formula, symmetry, method, shear modulus [GPa], Young's modulus [GPa], measured
AlCNSi, "Pmm2, No. 25", DFT-r2SCAN, 162, 390, -
AsBO3Sr3, "P6_3/mmc, No. 194", DFT-r2SCAN, 41, 100, -
B2BaIrRu, "I-4m2, No. 119", DFT-r2SCAN, 45, 117, -
Sn(SeO3)2, P-3, r2SCAN+rVV10, 24, 59, -
Hf5BN3, P3m1, DFT-r2SCAN, 145, 355, -
AlB2-type MgB2, P6/mmm, r2SCAN+rVV10, 129, 302, "shear modulus 115.6 GPa (polycrystal, 295 K, resonant ultrasound spectroscopy), Young's modulus 273.5 GPa (ceramic, resonant ultrasound spectroscopy)"
CaMn2O4, "Pnma, No. 62", r2SCAN+U, 74, 188, -
Ca15Ge9O32, P1, DFT-r2SCAN, 43, 110, -
AgBi2O6P, "Pna2_1, No. 33", r2SCAN+rVV10, 27, 73, -
Ca2HfO6Si, "P2_1/c, No. 14", DFT-r2SCAN, 116, 293, -
Cd2I3, "P-3m1, No. 164", r2SCAN+rVV10, 9, 23, -
NbO5V, "Pmn2_1, No. 31", r2SCAN+rVV10, 46, 124, -
Cd2Cu3Ga, "R-3m, No. 166", DFT-r2SCAN, 57, 147, -
Ge4TeY5, "Pmmn, No. 59", DFT-r2SCAN, 47, 116, -
Ir16LiO48Sr7, "Cm, No. 8", DFT-r2SCAN, 37, 98, -
Al4GaPd4, "R-3m, No. 166", DFT-r2SCAN, 62, 162, -